First-principles data

| formula | space group | system | measured | theory | remark | atomic volume [Å³/atom] |
|---|---|---|---|---|---|---|
| Mn5Al | P4/mmm | - | - | r2SCAN | doubtful | 13.1 |
| B₄P₂BiSb | P4̄m2, #115 | - | - | PET-OMAD-S (machine-learned potential) | - | 14.8 |
| Ag₂InBS₄ | I4̄, #82 | +1% biaxial strain in the (001) plane | - | rMS-RPBEl | - | 20.8 |
| A15 V₃Ga | - | - | - | mBEEF | - | 13.3 |
| AlGaSSe₂ | Cc, #9 | - | - | LDA | - | 26.0 |
| CdIn2GeAs4 | I-42m | - | - | PBEsol | - | 26.6 |
| ZnTe | P6422 | +1.5% uniaxial strain along [0001] | unstrained ZnTe (F-43m): volume = 28.08 Å³/atom (diffraction) | PBEsol | - | 25.2 |
| BeZnB | F4̄3m, #216 | - | - | HSE06 | - | 10.2 |
| ordered AlAs₀.₅Sb₀.₅ | P3m1, #156 | -1% biaxial strain in the (0001) plane | - | TM | - | 25.3 |
| SO₂ | Aea2, #41 | - | volume = 18.45 Å³/atom (143 K, diffraction) | HSE06+D3 | doubtful: two programs disagree under rVV10 | 19.0 |
| ordered Ga₀.₅Al₀.₅N | R3̄m, #166 | +1.5% uniaxial strain along [0001] | - | r2SCAN | - | 8.9 |
| Ca2Sc6O | Fm-3m | - | - | HSEsol | - | 24.2 |
| La3YO | Pm-3m | at 0.5 GPa | - | HSE06 | - | 27.8 |
| Zr₅Si | R32, #155 | - | - | r2SCAN | - | 21.4 |
| TiTa₂ | I4/mmm, #139 | - | - | r2SCAN+SOC | - | 17.7 |
| YTiS | P4/nmm, #129 | - | - | PBEsol | - | 19.9 |
| Mg4Co3PtSb4 | P-43m | - | - | HSE06 | - | 18.5 |
| 1T-HfSe₂ | - | - | - | rev-vdW-DF2 | - | 24.9 |
| YNbN2 | P63/mmc | +4.5% biaxial strain in the (0001) plane | - | PBEsol | - | 12.7 |
| LaPdGeO | P4/nmm, #129 | - | - | MACE-MPA-0 (machine-learned potential) | doubtful: it relaxed to a cell whose proportions differ from the given one's by over 8% | 17.9 |
| HgSbO₂I | P2₁/m, #11 | - | - | r2SCAN | - | 24.3 |
| LiInTe2 | P-3m1 | +1.5% uniaxial strain along [11-20] | - | r2SCAN+rVV10 | - | 26.9 |
| BaSrPtO₃ | C2/m, #12 | - | - | PBEsol | - | 16.0 |
| WGe₂ | I4/mmm, #139 | -2% biaxial strain in the (001) plane | - | PBEsol | - | 14.5 |
| SrCaAsBr | R3m | - | - | r2SCAN | - | 30.8 |
| ordered IrGa₀.₂Al₀.₈ | P4/mmm, #123 | - | - | PET-MAD-S 1.6 (machine-learned potential) | - | 13.5 |
| LaAuGa₆ | P4/mmm, #123 | at 10 GPa | - | r2SCAN+SOC | - | 17.9 |
| BiAsO4 | Pbcn | - | BiAsO4 (P21/c): volume = 13.35 Å³/atom (diffraction) | r2SCAN+D3(BJ) | - | 13.0 |
| CaMn₂P₂ | P3̄m1, #164 | - | - | HISS | doubtful | 21.2 |
| Zr₂CuAs₄ | P4̄m2, #115 | -0.75% biaxial strain in the (001) plane | - | HISS | - | 18.2 |
| AgSn₂ | Fm3̄m, #225 | - | - | HSE06 | - | 25.6 |
| MgAg₂GeO₄ | I4̄, #82 | - | - | HISS | - | 13.7 |